DFT results

Formula & Space group & System & experiment & Theory & Result \\
\hline
fcc erbium dihydride & - & biaxially strained by +2% in the (110) plane & unstrained ErH2 (Fm-3m): ordered moment 2.75 μB (powder, for Er, 166Er Mössbauer hyperfine field) & HSE06 hybrid DFT & density of states within about 0.2 eV of the Fermi level 0.181 states/eV per atom; spin polarisation near the Fermi level -6.03 %; largest spin moment on one atom 2.974 μB \\
Fe₃Co₄Ge₂ & P3̄m1 & - & - & DFT-LDA & density of states within about 0.2 eV of the Fermi level 0.946 states/eV per atom; spin polarisation near the Fermi level -49.85 %; largest spin moment on one atom 2.630 μB \\
NbPt & Pmma & - & - & r2SCAN meta-GGA & density of states within about 0.2 eV of the Fermi level 0.822 states/eV per atom; mean Fermi velocity 4.321 10⁵ m/s; Drude plasma energy (mean over directions) 5.784 eV; resistivity times mean free path, ρλ (mean over directions) 8.627 10⁻¹⁶ Ω m² \\
HfZrCSb & P6₃mc & - & - & BEEF-vdW & density of states within about 0.2 eV of the Fermi level 0.495 states/eV per atom \\
Nb₃MoRu₂ & Cmmm & biaxially strained by +1.5% in the (001) plane & - & HSE06 hybrid DFT & density of states within about 0.2 eV of the Fermi level 0.410 states/eV per atom; energy relative to the unstrained cell 10.75 meV/atom; mean in-plane stress, positive in tension 7.184 GPa \\
V3MoSi2 & Fmm2 & on the lattice of Ta3MoSi2 & - & r2SCAN meta-GGA & density of states within about 0.2 eV of the Fermi level 1.071 states/eV per atom; Drude plasma energy (mean over directions) 2.886 eV; resistivity times mean free path, ρλ (mean over directions) 13.38 10⁻¹⁶ Ω m² \\
Cu₂Al & Fm3̄m & in the unit cell of Au₂Al & - & vdW-DF3-opt2 & density of states within about 0.2 eV of the Fermi level 0.454 states/eV per atom; mean Fermi velocity 9.909 10⁵ m/s \\
TaW₂N₃ & R32 & - & - & DFT-LDA & density of states within about 0.2 eV of the Fermi level 0.428 states/eV per atom \\